1. Ge1 O4 Zr1 (space group I41/a): mBJ calculated minimum direct band gap 5.495 eV
2. C18H8N4S2 (space group C2/m): HSE06+D3(BJ) calculated minimum direct band gap 1.704 eV
3. rhombohedral Bi (space group R-3m), +2.25% shear strain between [1-100] and [11-20]: r2SCAN+D3(BJ) calculated band gap 0.00 eV; vs expt.: unstrained Bi (R-3m): smallest direct gap = 0.01 eV (0 K, L-point gap of a semimetal, indirect band overlap)
4. C4 F6 (space group R-3m), (0001) in-plane biaxial strain of +3%, no out-of-plane cell relaxation: PBEsol+D3(BJ) E(ε) − E(0) 3.167 meV/atom, mean in-plane normal stress in the tension-positive convention 1.283 GPa
5. Ba1 Pd2 Zn1 (space group Pmmn): PBEsol minimum optical phonon frequency ω_min at the Γ point (imaginary modes negative) 50.93 cm^-1
6. ordered Ba2Al0.5In0.5SnBi (space group Pm): r²SCAN D(E) averaged from about 0.2 eV below to about 0.2 eV above E_F 0.106 states/eV per atom
7. Ga1 La4 Zn2 (space group R-3m): r²SCAN cell volume per atom 28.9 Å3/atom
8. Fe1 Mn1 Ni5 Pt1 (space group Amm2): SCAN+rVV10 net spin moment 1.36 Bohr magnetons per atom
9. HfZrPdS6 (space group P1), +2% biaxial strain in the (010) plane: SevenNet-l3i5+D3(BJ) (machine-learned potential) cell volume per atom 20.2 Å3/atom
10. As1 Np1 Te1 (space group P4/nmm): LDA cell volume per atom 23.2 Å3/atom
11. 10H-ZnS, strained +0.75% in shear between [11-20] and [1-100]: PBEsol hole effective mass (harmonic mean over directions) 0.390 m_0, E(ε) − E(0) 0.107 meV/atom, shear stress σ_s 0.264 GPa; vs expt.: unstrained ZnS (phase not stated): hole mass = 0.59 m_e
12. C32H30O8S2 (space group P-1), P = 1 GPa: v2-sregTM (remark: doubtful: the result may have an error that comes from the set-up or the analysis) effective mass of electrons 4.08 m_0
13. Al2 As3 In4 Sb3 (space group P-4m2): r²SCAN (remark: doubtful: the gap is so narrow that the bands may be inverted) effective mass of electrons 0.03 m_0
14. Ag5 Ni1 Rh4 (space group P3m1): PBEsol formation enthalpy 0.18 eV/atom
15. perovskite SrVO3: AM05+U D(E) averaged from about 0.2 eV below to about 0.2 eV above E_F 0.291 states/eV per atom, spin polarization near the Fermi level 100 %, largest atomic spin magnetic moment 1.130 Bohr magnetons
16. Br1 Ca1 O6 Rh1 (space group P312), +1.2% equibiaxial strain in (0001): B1WC calculated minimum direct band gap 2.543 eV
17. Ga1 Ni2 W1 (space group P4/mmm): HSE06 D(E) averaged from about 0.2 eV below to about 0.2 eV above E_F 0.570 states/eV per atom, avg. Fermi velocity v_F 6.143 10⁵ m/s
18. Ga3 Mn2 (space group P-3m1), -3.6% equibiaxial strain in (0001): v2-sregTM net spin moment 0.69 Bohr magnetons per atom
19. MnPtZn2 (space group P4/mmm), at 2.5 GPa: PBEsol+DMFT largest screened d-shell local moment in the paramagnetic phase 3.397 Bohr magnetons, highest instantaneous on-site magnetic moment of the d electrons 3.540 Bohr magnetons
20. B4 Co1 Fe1 Ni2 (space group Pm), ε_[100] = +3%, uniaxial: r²SCAN D(E) averaged from about 0.2 eV below to about 0.2 eV above E_F 0.425 states/eV per atom, E(ε) − E(0) 7.568 meV/atom, applied uniaxial stress (σ > 0 for tension) 10.03 GPa
21. Cd3 Fe1 Ir4 (space group P4/mmm): r2SCAN+SOC D(E) averaged from about 0.2 eV below to about 0.2 eV above E_F 0.672 states/eV per atom, largest atomic spin magnetic moment 3.408 Bohr magnetons, largest single-atom μ_orb (magnitude) 0.101 Bohr magnetons
22. Ag1 As1 Ca1 (space group P-6m2): HSE06 cell volume per atom 23.3 Å3/atom; vs expt.: Ag1 As1 Ca1 (P-62m): volume = 21.32 Å³/atom (diffraction)
23. La4Ta2O11 (space group P-1): HSE12s calculated band gap 4.93 eV
24. C10H10Br4N2Pt (space group C2/m): PET-MAD-S 1.6+D3(BJ) (machine-learned potential) minimum optical phonon frequency ω_min at the Γ point (imaginary modes negative) 46.58 cm^-1